Simulation summary

Q: What does r2SCAN give for Zr8N7 (P4/mmm)?
A: The magnetic moment is 0.0 μB per atom.

Q: What does r2SCAN give for A15 W3Si?
A: The theoretical density is 16.22 g/cm³, the crystal binding energy relative to isolated atoms is 7.20 eV atom⁻¹ and the electronic density of states at the Fermi level N(E_F) is 0.382 per eV per atom.
In the lab, it shows a density of 16.2 g/cm³ (X-ray).

Q: What does r2SCAN give for PdPb2Bi2 (P4/nmm)?
A: The r2SCAN logarithmically averaged phonon energy ħω_log is 4.3 meV, the intrinsic London penetration depth calculated with r²SCAN is 51 nm, the ξ_0 (clean limit, r2SCAN) is 68 nm, the superconducting gap variation over the Fermi surface (r2SCAN) is 25 % and the λ⟨ω²⟩ (r2SCAN) is 48 meV².

Task: estimate the r2SCAN result for the (11-20) face of InMg4AsSe4 (#160).
Answer: surface energy σ 0.5 J/m²

Task: estimate the DD-r2SCANH with spin-orbit coupling result for SrSiTeO6 (#149).
Answer: lowest direct band-to-band transition energy minus band gap in DD-r2SCANH 0.16 eV

Task: estimate the Boltzmann equation in PET-MAD, on a structure that the potential relaxed and DFT didn't result for K2Sr6Cd7Ge39 (R3) (temperature: 300).
Answer: orientationally averaged κ_ph at T = 300 K from the BTE with MLIP force constants 0.32 W/m-K, lattice contribution to the thermal conductivity at 300 K, maximum over all directions (Boltzmann transport, machine-learnt potential) 0.32 W/m-K, Boltzmann-transport lattice thermal conductivity κ_l along the poorest-conducting direction at 300 K from a machine-learned force field 0.32 W/m-K, max-to-min anisotropy ratio of the phonon thermal conductivity at 300 K from BTE calculations with a machine-learned force field 1.00, mean phonon thermal conductivity κ_ph at 300 K for isotopically pure material (Boltzmann transport, machine-learned force field) 0.32 W/m-K and MLIP-BTE average phonon linewidth normalized by frequency at 300 K 5.62 %

Q: What does Boltzmann equation in PET-MAD, on a structure that the potential relaxed and DFT didn't give for GaSe (#148) (temperature: 300)?
A: The orientationally averaged κ_ph at T = 300 K from the BTE with MLIP force constants is 7.80 W/m-K, the lattice contribution to the thermal conductivity at 300 K, maximum over all directions (Boltzmann transport, machine-learnt potential) is 12.48 W/m-K, the Boltzmann-transport lattice thermal conductivity κ_l along the poorest-conducting direction at 300 K from a machine-learned force field is 5.45 W/m-K, the max-to-min anisotropy ratio of the phonon thermal conductivity at 300 K from BTE calculations with a machine-learned force field is 2.29, the mean phonon thermal conductivity κ_ph at 300 K for isotopically pure material (Boltzmann transport, machine-learned force field) is 7.97 W/m-K and the MLIP-BTE average phonon linewidth normalized by frequency at 300 K is 0.84 %.
In the lab, GaSe (P-6m2) shows a thermal conductivity of 2 W/(m K) (single crystal, along c, 300 K, read from curves of Guseinov & Rasulov 1966).

Task: estimate the r2SCAN result for AlOF (Pmn21).
Answer: electronic contribution to the dielectric constant from r2SCAN 2.53

Q: What does Boltzmann equation in r2SCAN give for CsAcSiO4 (P212121) (temperature: 300)?
A: The mean phonon thermal conductivity at 300 K calculated with the r2SCAN functional is 1.23 W/m-K, the smallest principal value of the lattice thermal conductivity tensor at 300 K from the Boltzmann transport equation with r²SCAN is 1.15 W/m-K, the max-to-min anisotropy ratio of the phonon thermal conductivity at 300 K from r²SCAN BTE calculations is 1.15, the mean relative phonon linewidth at 300 K (BTE, r2SCAN) is 2.70 % and the wave-like tunneling fraction of the lattice thermal conductivity at 300 K from the Boltzmann transport equation with r2SCAN is 20.00 %.

Task: estimate the r2SCAN+rVV10 result for the (111) face of CdLi2Si (#216) (remark: may be polar).
Answer: surface energy σ 0.8 J/m²

Task: estimate the HSE06 result for Re3V5Hf2Lu6B32 (#6) (remark: the magnetic order is undecided).
Answer: largest local moment 0.99 μB and magnetic polarization J 0.00 T

Task: estimate the r2SCAN result for WTa8 (#162).
Answer: enthalpy of formation 0.0 eV atom⁻¹

Task: estimate the r2SCAN result for As2Te2S (#166).
Answer: electronic contribution to the dielectric constant from r2SCAN 28.17

Q: What does r2SCAN give for Zr3N2 (#71)?
A: The magnetic moment is 0.0 μB per atom.

Q: What does HSE06 give for 3R-AlCuO2 (temperature: 300, grain: 20)?
A: The κ_ph at 300 K along the most thermally conductive direction, from the BTE at the HSE06 level is 76.60 W/m-K, the HSE06-BTE average κ_lat at 300 K with no isotope scattering is 62.13 W/m-K, the four-phonon scattering rate normalized to the total rate for heat-carrying phonons at 300 K (BTE at the HSE06 level) is 8.7 %, the Λ at κ_cum/κ_L = 0.5 (HSE06 phonon BTE, 300 K) is 89.4 nm, the lattice contribution to the a-axis thermal conductivity at 300 K (HSE06 + BTE) is 53.20 W/m-K and the κ_lat along the b axis at 300 K from the phonon Boltzmann equation in HSE06 is 53.20 W/m-K.
In the lab, it shows a thermal conductivity of 3.5 W/(m K) (delafossite, 298 K).

Q: What does r2SCAN give for SrCsAsO3 (#198) (temperature: 300)?
A: The LTC in the direction of easiest heat flow at 300 K from the phonon Boltzmann equation at the r2SCAN level is 0.65 W/m-K, the κ_L (avg., isotopically pure, 300 K, r2SCAN-BTE) is 0.65 W/m-K, the relative weight of four-phonon processes in the scattering of heat-conducting phonons at 300 K (r2SCAN Boltzmann transport) is 15.9 %, the thermal-conductivity-weighted median phonon mean free path at 300 K from r2SCAN BTE calculations is 17.9 nm, the r2SCAN phonon thermal conductivity in the a direction at 300 K from Boltzmann transport theory is 0.65 W/m-K and the r2SCAN lattice thermal conductivity κ_L in the b direction at 300 K from the phonon Boltzmann equation is 0.65 W/m-K.

Q: What does HSE06+D3 give for PbSnS2 (Pmc21)?
A: The volume per atom is 24 Å^3/atom.

Task: estimate the r2SCAN result for Rh3CrO6 (#146) (remark: the magnetic order is undecided).
Answer: magnetic moment 0.3 μB per atom

Task: estimate the r2SCAN result for Zn4Si (#166).
Answer: current spin polarisation (positive for majority spin) 0.00 %, lowest plasma frequency ω_p along any direction 8.98 eV, maximum plasma frequency over all directions 10.15 eV, resistivity–mean free path product 8.0 10⁻¹⁶ Ω m², resistivity–mean free path product along the most favorable axis 7.6 10⁻¹⁶ Ω m² and ρλ along the worst axis 8.2 10⁻¹⁶ Ω m²

Q: What does PBEsol give for W2TaHfC (#123)?
A: The volume per atom is 15 Å^3/atom.

Q: What does r2SCAN give for CuNiMoNb5B6 (#8)?
A: The volume per atom is 11 Å^3/atom.

Q: What does r2SCAN give for the (12-32) face of UHg3O6 (#148)?
A: The surface energy σ is 0.3 J/m².

Q: What does HSE06+D3 give for HAsTeO5 (#14)?
A: The volume per atom is 13 Å^3/atom.

Task: estimate the r2SCANh result for Ga18CdP18S (#146).
Answer: calculated VBM–CBM gap 2.4 eV

Task: estimate the r2SCAN result for HfMgTeO6 (#102).
Answer: magnetic moment 0.0 μB per atom

Q: What does r2SCAN+rVV10, from the Fermi surface give for CuAu-type BiNa?
A: The average unscreened plasma frequency is 7.76 eV.

Task: estimate the a learned potential, on a structure that the potential relaxed and DFT didn't result for Os3Sc9C11 (#8).
Answer: V_MLIP (MLIP-relaxed geometry, not DFT-relaxed) 11.86 Å^3/atom, MLFF formation energy E_form of the MLFF-optimised structure without DFT re-optimisation -0.489 eV atom⁻¹ and ML-potential decomposition energy (negative if stable, structure relaxed by the potential and not by DFT) 45 meV per atom

Q: What does r2SCAN give for YbW4C4 (I4/m)?
A: The volume per atom is 12 Å^3/atom.

Task: estimate the r2SCAN result for Ru3ThSi2 (#193).
Answer: theoretical density 10.03 g/cm³, energy above the lowest-energy combination of other phases 53 meV per atom, crystal binding energy relative to isolated atoms 6.47 eV atom⁻¹ and electronic density of states at the Fermi level N(E_F) 0.57 per eV per atom

Q: What does r2SCAN give for Zr3CaN4 (#221)?
A: The volume per atom is 12 Å^3/atom.

Task: estimate the r2SCAN result for the (211) surface of Ti2PoO6 (Pbcn).
Answer: surface energy σ 0.8 J/m²

Task: estimate the r2SCAN result for Ta2Ca2O7 (#4).
Answer: theoretical density 6.55 g/cm³, energy above the lowest-energy combination of other phases -9 meV per atom and crystal binding energy relative to isolated atoms 6.96 eV atom⁻¹